Calculations on W₃NiTiHf (space group No. 160) with HSE06 yield a theoretical band-gap energy of 0.00 eV. With GW (G0W0 from HSE06), we obtain for cubic ZrBaO₃ (+2% strain along [001], no Poisson relaxation) a theoretical band-gap energy of 5.08 eV. When unstrained ZrBaO3 (Pm-3m) is measured, the band gap is 4.97 eV (powder, 295 K, diffuse reflectance). With PBEsol, we obtain for CuAu₄Si (space group No. 123) a theoretical band-gap energy of 0.00 eV. Calculations on ordered Cs₀.₂K₀.₄Rb₀.₄F (space group No. 12) with DSH yield a theoretical band-gap energy of 11.54 eV. With EV93, we obtain for CuCd₂BaO₄ (space group No. 38) a theoretical band-gap energy of 0.00 eV. With HSE06, we obtain for In₃ZnPTe₂Se₂ (space group No. 1) a theoretical band-gap energy of 1.57 eV. With PBEsol, we obtain for InScCu₂S₃Te (space group No. 1) a theoretical band-gap energy of 0.81 eV. Calculations on Al₂CO (space group No. 166) (+3% isotropic strain within the (112̄0) plane) with HSE06 yield a theoretical band-gap energy of 1.35 eV.